Calculated properties

Q: What does optB86b-vdW give for CaFeSi2O6 (C2/c, no. 15)?
A: The spin moment of Fe is 3.40 μB.

Experimentally, PdTe2 (P-3m1) has a = 4.037, c = 5.132 Å (merenskyite).
Task: estimate the PBE+D3 result for CdI2-type PdTe2.
Answer: lattice constant a 4.050 Å and lattice constant c 5.037 Å

Experimentally, AgGaS2 (I-42d) has a band gap of 2.62 eV (298 K).
Task: estimate the an optimally tuned hybrid with spin-orbit coupling result for tetragonal AgGaS2 (using the r²SCAN-relaxed structure).
Answer: computed least direct gap 2.62 eV

When Ru2Si3 (Pbcn) is measured, the band gap is 0.84 eV (single crystal, photothermal deflection spectroscopy).
Task: estimate the r2SCANh result for orthorhombic Ru2Si3.
Answer: computed band gap 1.10 eV

As measured, Fe2B (I4/mcm) has a saturation moment per atom of 1.27 μB (0 K, absolute saturation).
Task: estimate the BEEF-vdW result for CuAl2-type Fe2B.
Answer: net moment 1.35 μB per atom

Experiment gives TbFeO3 (Pnma) an electronic permittivity of 4.82 (orthorhombic perovskite, single crystal, along a, 300 K, infrared reflectivity fit).
Q: What does PBE0 give for TbFeO3 (Pnma)?
A: The electronic permittivity is 4.97.

Q: What does QSGW give for Ca5(BO3)3F (Cm, no. 8) (using the r²SCAN-relaxed structure)?
A: The computed least direct gap is 9.04 eV.

When YNiSi3 (Cmmm) is measured, a = 3.93, b = 21.021, c = 3.96 Å (single crystal, single-crystal X-ray diffraction, on the paper's own axes).
Q: What does optB86b-vdW give for YNiSi3 (Cmmm, no. 65)?
A: The lattice constant a is 3.927 Å, the lattice constant b is 20.961 Å and the lattice constant c is 3.944 Å.

As measured, SrMg3SiN4 (I41/a) has a = 11.495, c = 13.512 Å (293 K, diffraction).
Task: estimate the DFT-PBE result for SrMg3SiN4 (I41/a, no. 88).
Answer: lattice constant a 11.619 Å and lattice constant c 13.639 Å

Q: What does AM05 give for CsErZnTe3 (Cmcm, no. 63)?
A: The energy of formation is -1.06 eV per atom.

Experiment gives Sr2RuO4 (I4/mmm) a volume of 13.75 Å³/atom (diffraction).
Task: estimate the LAK result for layered perovskite Sr2RuO4.
Answer: volume 14.2 Å³ per atom

Q: What does DFT-PBEsol give for calomel (HgCl) (remark: the highest polar mode's)?
A: The TO phonon at Γ is 234 cm⁻¹.